How well do first-principles methods describe ReGaSi (P4/nmm)?

Lattice constant a. Calculations give 3.189 Å with r2SCAN. Experiment gives 3.194 Å (primitive tetragonal, ordered MoSi2-related, single crystal, 300 K, single-crystal X-ray diffraction).

Lattice constant c. Calculations give 8.025 Å with r2SCAN. Experiment gives 8.054 Å (primitive tetragonal, ordered MoSi2-related, single crystal, 300 K, single-crystal X-ray diffraction).